At the HSE06+D3(BJ) level, CuLi2F3 [Immm] (at 4.5 GPa) shows a calculated band gap of 2.69 eV.
At the r2SCAN level, Ag9InSnSb [P4mm] shows a density of states within about 0.4 eV of the Fermi level of 0.298 states/eV per atom.
According to MACE-MPA-0 (machine-learned potential), delafossite CuAlO₂ [R3̄m] has an energy relative to the R3m structure of -413.8 meV/atom.
At the PET-OMat-S+D3(BJ) (machine-learned potential) level, LiAlI4 [P21/m] shows a volume of 36.7 Å³/atom.
According to PET-OMat-S (machine-learned potential), ordered Sn₀.₃₁₂₅Ge₀.₃₁₂₅Si₀.₃₇₅ [Cm] (+1.5% biaxial strain in the (001) plane) has an energy relative to the unstrained cell of 3.883 meV/atom and a mean in-plane stress, positive in tension of 1.560 GPa.
At the r²SCAN+SOC level, an isolated sheet of PbF₄ shows a lowest optical phonon at the zone centre (negative if imaginary) of 88.18 cm⁻¹.
In experiments on unstrained CoMnO3 (ilmenite, R-3), the saturation moment per atom is 0.144 μB (extrapolated to 0 K and infinite field). According to RPBE, ilmenite CoMnO₃ (+1.6% biaxial strain in the (0001) plane) (remark: not the ground state) has a net moment of 1.17 μB/atom.
At the PBE level, cubic LaCoO3 [Pm-3m] (remark: doubtful) shows a largest spin moment on one atom of 1.431 μB.
According to HSE06@PBE, LiCaInF₆ [P3̄1c] has a calculated band gap of 7.66 eV.
At the LDA level, B2 IrAl [Pm-3m] shows a longitudinal speed of sound in a polycrystal of 5.340 km/s, a transverse speed of sound in a polycrystal of 2.702 km/s and an elastic Debye temperature of 382.5 K.
At the PBE+U level, EuNi₈Ge₃ [C2/c] shows a lattice constant a of 6.477 Å, a lattice constant b of 14.11 Å, a lattice constant c of 7.635 Å and a β of the conventional cell of 113.7 °.
At the PBE level, L12 NbCo₃ shows a volume of 12.0 Å³/atom.
At the PBEsol level, HfTi3Si4 [Pm] shows a volume of 15.1 Å³/atom.
At the r2SCAN level, VMoN₂ [P6̄m2] (-0.5% biaxial strain in the (0001) plane) shows a calculated band gap of 0.00 eV.
According to PBEsol, Sr3ZrTi2O9 [P-3m1] has a volume of 12.6 Å³/atom.
At the PET-MAD-S 1.6 (machine-learned potential) level, ZrNiAl [P6̄2m] (-1% biaxial strain in the (11-20) plane) shows a volume of 15.7 Å³/atom.
At the TPSS level, ScBN₂ [Pmm2] shows a hole mass (harmonic mean over directions) of 1.130 m_e.
At the HSE06 level, cubic BaCl2 [Fm-3m] shows a calculated band gap of 6.86 eV.
According to LDA, Al₂S₃ [P6₁] (at 2 GPa) has a hole mass (harmonic mean over directions) of 0.668 m_e.
At the PBE+D3(BJ) level, WReSe4 [P21/m] (at 4 GPa) shows a volume of 19.0 Å³/atom.
According to PBE0, ordered Si₀.₅Ge₀.₅ [Amm2] (+2.4% biaxial strain in the (100) plane, other dimensions held) has a calculated smallest direct gap of 1.628 eV.
At the rSCAN level, TiRhCoAl [P4mm] (remark: doubtful: it includes the strain energy of another functional's geometry) shows an energy of formation of -0.72 eV/atom.
According to PBEsol, Ta₂VC₃ [Immm] (+2.4% biaxial strain in the (100) plane) has a volume of 10.7 Å³/atom.
In experiments on VO2 (P21/c), the volume is 9.84 Å³/atom (diffraction). According to PBEsol, VO₂ [Pbca] has a volume of 10.0 Å³/atom.
At the MACE-MPA-0 (machine-learned potential) level, KScSn2O6 [Amm2] shows a volume of 13.9 Å³/atom.
At the r2SCAN level, WS₃ [Pm3̄m] shows a bulk modulus of 103 GPa.
According to PBE, CdHgSeTe [R3m] (at 1 GPa) (remark: without LO-TO splitting) has a top optical phonon of 155 cm-1.
According to PBEsol, ordered In₀.₅Al₀.₅As₀.₅Sb₀.₅ [Pmm2] has a bulk modulus of 54 GPa.
At the PBEsol level, ordered Ga₀.₄Al₀.₆P₀.₂Sb₀.₈ [R3m] (+2% biaxial strain in the (0001) plane) shows an energy relative to the unstrained cell of 7.678 meV/atom and a mean in-plane stress, positive in tension of 2.272 GPa.
According to PBEsol, CdPbSeTe [R3m] has a volume of 35.2 Å³/atom.
According to r2SCAN, BaSn₂PAs [P4mm] has a lattice constant a of 5.156 Å, a lattice constant c of 6.414 Å, a density of 4.680 g/cm³ and a mean distance to the nearest neighbour of 2.794 Å.
At the RPBE level, ordered W₀.₅Mo₀.₅Te₂ [Cm] (+1.6% uniaxial strain along [010]) shows a calculated smallest direct gap of 1.017 eV.